Computed values

PBE gives Li2MnCoP2 in P-4m2, no. 115 an atomic volume of 13.5 Å3/atom.

EAM (force field) predicts that CoNiAl2 in P4/mmm, no. 123 has an atomic volume of 11.6 Å3/atom.

PBE gives the WFe2Al(110) surface in Fm-3m, no. 225 (8.3 Å thick film) (remark: not the ground state) a magnetic moment per atom of 0.22 μ_B/atom.

HSE06 gives a 2D form of Bi2S2Se (remark: doubtful) a CBM depth below vacuum of 4.92 eV.

HSE06@PBE predicts that the GaAl2N3(11-20) surface in P3m1, no. 156 (7.8 Å thick film) has a theoretical E_gap of 3.31 eV. As measured, GaAl2N3 (alloy, P63mc) has a band gap of 4.87 eV (film, optical transmittance and reflectance).

PBE predicts that NaLiNb2O6 in R3, no. 146 has a bulk modulus B0 of 78 GPa.

PBEsol gives the (111) surface of vacancy-ordered double perovskite Cs2SnCl6 in Fm-3m (6.0 Å film) a theoretical minimum direct energy gap of 2.945 eV. As measured, bulk Cs2SnCl6 (vacancy-ordered double perovskite, Fm-3m) has a band gap of 3.9 eV.

PBE predicts that a neutral N interstitial in InGaN2 in P3m1 (36-atom cell, from the pure elements) has a formation energy of 3.14 eV.

MACE-MPA-0 (machine-learned potential) predicts that the FeB-type YNi(001) surface in Pnma, no. 62 (8.1 Å thick film) has a surface energy σ of 1.20 J/m^2.

PBEsol predicts that a cadmium dopant on an antimony site (CdSb) (7-fold site) in Ir3Ge7-type molybdenum antimonide (3.57% Cd doping) has a lattice constant a of 9.533 Å, an avg. dopant–NN distance (7 neighbors) of 3.052 Å and a change in average atomic volume of -0.235 %.

PBEsol predicts that Pt3NiSi4 in Pm, no. 6 has a bulk modulus B0 of 194 GPa.

PBEsol predicts that the PtNi3Al4(100) surface in Cmmm, no. 65 (5.8 Å thick film) has an E_vac − EF of 4.15 eV.

r2SCAN+D4 predicts that Bi substituting for Te in rock-salt BaTe in Fm-3m (1 in 16) has a M_tot per cell of 1 μ_B and a largest local magnetic moment (spin contribution) of 0.450 μ_B.

PBEsol gives RbK5F6 in C2/m, no. 12 a Hill shear modulus of 17.29 GPa, a Hill Young's modulus EH of 44.00 GPa, a maximum phonon frequency at Γ (simulation cell) of 255.7 1/cm, a ΔE_mix vs. Fm-3m KF and Fm-3m RbF of 3.656 meV/atom, a Poisson's ratio (Voigt–Reuss–Hill average) of 0.272 and a longitudinal acoustic velocity (polycrystalline average) of 4.411 km s⁻¹.

PBEsol gives MnCoGe2 in C2/m, no. 12 an atomic volume of 13.0 Å3/atom.

r2SCAN predicts that LuZrPt2Au2 in Cm, no. 8 has a mean density of states in a window of roughly ±0.4 eV centred on EF of 0.351 states/eV per atom.

LDA gives the Li2Zn2PAs(11-20) surface in R3m, no. 160 (4.1 Å thick film) a CBM depth below vacuum of 2.63 eV.

PBE predicts that TiMoGe2 in P-6m2, no. 187 (remark: without LO-TO splitting) has a highest-frequency Γ mode without LO–TO splitting of 308 1/cm.

PBE+D3(BJ) predicts that a vanadium dopant on a tantalum site in TaWS2Se2 in P3m1, no. 156 (site fraction 1/4) has a lattice constant a of 3.274 Å, a cell length c of 12.32 Å, an avg. dopant–NN distance (6 neighbors) of 2.453 Å and a change in average atomic volume of -1.219 %.

PBE predicts that TiVSi2 in Pmm2, no. 25 has a mean density of states in a window of roughly ±0.4 eV centred on EF of 0.625 states/eV per atom.

HSE06@PBE predicts that Sn3GeO8 in Immm, no. 71 has a theoretical max. energy gap near EF of 3.069 eV and a theoretical highest occupied to lowest unoccupied eigenvalue gap of 3.069 eV.

HSE06@PBE predicts that the Al2PAs(110) surface in Pmn2_1, no. 31 (10.2 Å thick film) has a CBM depth below vacuum of 3.49 eV.

rev-vdW-DF2 gives a sheet of Sb2Ge3O9 in P63/m (2 layers) an electron band mass of 1.78 m₀.

PBE+D3(BJ) predicts that AuAl in P2_1/m, no. 11 (remark: doubtful: it includes the strain energy of another functional's geometry) has a formation energy from the elements of -0.40 eV per atom. In experiments on AuAl (β), the formation enthalpy is -77.4 kJ/mol.

PBE predicts that TiSiO4 (titanium orthosilicate) in Cmmm, no. 65 has a theoretical E_gap of 1.10 eV.

SevenNet-0 (machine-learned potential) gives a neutral antimony vacancy defect (VSb) in Al2PSb in P-4m2, no. 115 (32-atom supercell, referenced to the pure elements) a formation energy of 2.02 eV.

PBE gives the In2AlSb2As(100) surface in Imm2, no. 44 (8.8 Å thick film) a CBM depth below vacuum of 3.80 eV.

HSE06 predicts that the orthorhombic calcium hydride(010) surface (5.3 Å thick film) has an IP of 4.92 eV.

RPBE gives the (100) surface of Cd4HgTe5 in I-4 (15.4 Å film) (remark: doubtful: it includes the strain energy of another functional's geometry) a surface energy σ of 0.38 J/m^2.

LDA predicts that the LaScAl2O6(100) surface in Imm2, no. 44 (10.6 Å thick film) (remark: doubtful: the cells may differ in a second way, such as a distortion that only some of them made, so their differences needn't come from the stated change) has an IP of 5.90 eV.

RPBE+D3 predicts that CuAl4 in Immm, no. 71 has a mean density of states in a window of roughly ±0.2 eV centred on EF of 0.401 states/eV per atom.

PBE+D3(BJ) gives BiSb5Te6 in P3m1, no. 156 a lattice constant a of 4.314 Å and a cell length c of 23.38 Å.